At the MACE-MPA-0 (machine-learned potential) level, TaSnSe₂ [P-6m2] (uniaxially strained by -0.75% along [1-100]) shows an average volume per atom of 24.0 Å³ per atom.
At the HSE06+D3 level, 3R-WS₂ [R3m] shows an average volume per atom of 18.0 Å³ per atom. In the lab, it shows a volume of 17.74 Å³/atom (diffraction).
According to rVV10, ordered MoSe₀.₅Te₁.₅ [Pm] (uniaxially strained by -3% along [100]) has an average volume per atom of 25.7 Å³ per atom.
At the DFT-LDA level, TlSrSCl [R3m] shows an average volume per atom of 28.3 Å³ per atom.
According to DFT-LDA, diamond cubic Sn has an average volume per atom of 33.0 Å³ per atom. Experimentally, it has a volume of 34.19 Å³/atom (diffraction).
According to AM05, Cs₂SrMgBi₂ [P-4m2] has an average volume per atom of 43.8 Å³ per atom.
According to rVV10, TiWS₂Te₂ [P3m1] has an average volume per atom of 23.1 Å³ per atom.
According to MACE-MPA-0 (machine-learned potential), PbTe [P6₃/mmc] (-2.4% isotropic strain within the (11-20) plane) has an average volume per atom of 35.0 Å³ per atom. When unstrained PbTe (Fm-3m) is measured, the volume is 33.90 Å³/atom (diffraction).